Calculated properties

BeHgTe2(1 1 1) surface [P4_2/m] by r2SCAN+rVV10 → surface energy 0.30 J/m2
BaCuO2 [Pnma] by r2SCAN+U → largest atomic moment 0.57 μB, magnetisation 0.00 T, lead of parallel spins over the best other order -2.9 meV per magnetic atom
K4Si2(OH)F11 [P212121] by DFT-r2SCAN → formation energy -3.18 eV/atom
Pd3Cu2Te4 [P-3m1] by r2SCAN+rVV10 → formation energy -0.25 eV/atom
TlNiInI6 [P-1] by r2SCAN+U+rVV10 → formation energy -0.51 eV/atom
MnNiS2 [P6_3mc] by r2SCAN+rVV10 → volume 15.2 Å³/atom
Y2Sr3Sb4 [Pmc2_1] by DFT-r2SCAN → volume 34.6 Å³/atom
CrNb3 [Pm-3n] by DFT-r2SCAN → largest atomic moment 2.72 μB, magnetisation 0.32 T, size of the spin polarisation at Fermi level 33 %, lead of parallel spins over the best other order 34 meV per magnetic atom
TlKBr4(0 0 1) surface [Pnna] by r2SCAN+rVV10 → ionization energy 7.42 eV
Ga14Fe3La2 [I4mm], double counting: fixed, bands: r2scan, kelvin: 600 by r2SCAN+DMFT at 600 K with a fixed double counting, paramagnetic → paramagnet's gap by DMFT 0.0 eV, paramagnet's largest lasting local moment along one axis by DMFT 0.99 μB, largest instantaneous local moment along one axis by DMFT 1.96 μB
Be2RhFe [Fm-3m] by DFT-r2SCAN (remark: the magnetic order is undecided) → net magnetic moment 0.60 μB/atom
TiAu2CuSe4 [P-3] by r2SCAN+rVV10 → volume 25.1 Å³/atom
Mg3TeO5 [P3_121], spin-unpolarized by r2SCAN+U+rVV10 → density 4.53 g/cm³
SnAl2O5 [C2/c] by r2SCAN+rVV10 → volume 9.9 Å³/atom
CuLaBa3As4 [Pmmn], spin-unpolarized by DFT-r2SCAN → density 5.37 g/cm³, cohesive energy 4.02 eV/atom
CdO [P6_3/mmc] by DFT-r2SCAN → volume 15.3 Å³/atom; vs observed: CdO (Fm-3m): volume 12.95 Å³/atom (diffraction)
V2Sc5BeLiN8 [P3m1], double counting: fixed, bands: r2scan, kelvin: 600 by r2SCAN+DMFT at 600 K with a fixed double counting, paramagnetic → paramagnet's gap by DMFT 0.0 eV, paramagnet's largest lasting local moment along one axis by DMFT 1.15 μB, largest instantaneous local moment along one axis by DMFT 2.02 μB
SnAl2Mn [P4_2/mnm] by DFT-r2SCAN → net magnetic moment 0.00 μB/atom
Zr5N6 [Cmcm], (130) surface by DFT-r2SCAN → work function 2.36 eV
ZnCo2B [P-6m2] by DFT-r2SCAN → density 8.05 g/cm³, energy above competing phases 152 meV/atom, cohesive energy 4.30 eV/atom, states at Fermi level 0.42 per eV per atom
OsScPb2O6 [Ima2] by DFT-r2SCAN → volume 14.6 Å³/atom
RhPt3O5 [P4_2/m] by DFT-r2SCAN → volume 12.4 Å³/atom
MnLa2N4 [Pnma], double counting: fixed, bands: r2scan, kelvin: 600 by r2SCAN+DMFT at 600 K with a fixed double counting → magnetic ions' share of the states at the poorer edge of the gap by DMFT, taken as 0 if there is no gap or a wide band sets it 0.00 %
NbMg2N3 [P4_2/mnm] by DD-r2SCANH with spin-orbit coupling → calculated band gap 3.73 eV
La2MoO6 [P-6], no spin by DFT-r2SCAN → density 5.82 g/cm³, cohesive energy 6.35 eV/atom
FeB-type HfB [Pnma], spin-unpolarized by DFT-r2SCAN → formation energy -0.79 eV/atom; vs observed: HfB (phase not stated): formation enthalpy -47 kcal/mol (298 K)
orthorhombic perovskite MnCaO3 by a study of an altermagnet's splitting in HSE06 (with r2SCAN's k-mesh correction) (remark: from a coarse k-mesh) → mean altermagnetic splitting in HSE06 0.027 eV
Al8Cu23Mg [Fm-3m] by DFT-r2SCAN → net magnetic moment 0.00 μB/atom
TiGaSc2O5 [P2_1/m] by r2SCAN+U → density 4.38 g/cm³, energy above competing phases 252 meV/atom
Ba4KB3N6 [Im-3m] by DFT-r2SCAN → shear modulus 31 GPa, Young's modulus 80 GPa
WBaF8 [P4nc] by DFT-r2SCAN → density 5.53 g/cm³, energy above competing phases 9 meV/atom, cohesive energy 4.97 eV/atom
Nb2S3 [P2_1/m] by r2SCAN+rVV10 → calculated band gap 0.00 eV